compound; symmetry; method; volume per atom [Å³/atom]; experiment
PrWN3; R3c; r2SCAN meta-GGA; 12.8; -
Rb3K5Nb8N16; P-1; r2SCAN meta-GGA; 18.5; -
LaZrGe; I4/mmm; r2SCAN meta-GGA; 26.0; -
YHS; P213; r2SCAN+D4; 17.6; -
BaRu2P2; I4/mmm; r2SCAN meta-GGA; 19.9; -
MgInRhO4; Imma; r2SCAN meta-GGA; 11.9; -
CaRh2B2; Fddd; r2SCAN meta-GGA; 14.4; volume 14.29 Å³/atom (diffraction)
barium chromate (BaCrO4); I-42m; r2SCAN+rVV10; 17.1; BaCrO4 (Pnma): volume 15.38 Å³/atom (diffraction)
LiSr2NI2; P-3m1; r2SCAN+rVV10; 26.3; -
Ca5Pt2; C2/c; r2SCAN meta-GGA; 29.0; -
Y2O2S; Immm; r2SCAN meta-GGA; 19.4; -
La2NiCuGa6; P4mm; r2SCAN meta-GGA; 18.9; -
RbGeBr3; R3c; r2SCAN+rVV10; 33.5; RbGeBr3 (Pna21): volume 34.80 Å³/atom (diffraction)
SnGeS4; C2/m; r2SCAN+rVV10; 23.1; -
FeCoP2; Pmn21; r2SCAN meta-GGA; 11.2; -
Sc4HgSi4; Pmmn; r2SCAN meta-GGA; 18.5; -
K3SbO4; P2/c; r2SCAN+rVV10; 15.9; -
BaSrSi2O6; P21; r2SCAN meta-GGA; 15.2; -
cubic K2SnBr6; Fm-3m; r2SCAN+rVV10; 32.1; -
MgCr2Te3; P63/mmc; r2SCAN meta-GGA; 24.6; -
Zr5Te4; I4/m; r2SCAN meta-GGA; 25.4; volume 24.74 Å³/atom (293 K, diffraction)
NaNi2Si2; I4/mmm; r2SCAN meta-GGA; 14.5; -
Co3NiB4; Pm; r2SCAN meta-GGA; 7.7; -
vanadium phosphide (VP); Fm-3m; r2SCAN+rVV10; 14.5; VP (P63/mmc): volume 13.62 Å³/atom (diffraction)
Tb3Cu4Si4; Immm; r2SCAN meta-GGA; 16.8; volume 16.72 Å³/atom (diffraction)
zinc aluminum telluride (ZnAl2Te4); I-4; DFT (PBEsol); 29.9; -
LaOBr; P4/nmm; r2SCAN+rVV10; 21.2; volume 21.07 Å³/atom (diffraction)
LuHSe; P-6m2; r2SCAN+rVV10; 15.3; -
Mg2Ni2Sn; P4/mbm; r2SCAN meta-GGA; 16.6; -
RaPd2Ga2; C2/c; r2SCAN meta-GGA; 24.1; -
breithauptite (nickel antimonide); P63/mmc; DFT (PBE); 17.6; volume 17.28 Å³/atom (diffraction)
Zr3Al3C5; R3m; r2SCAN meta-GGA; 12.2; -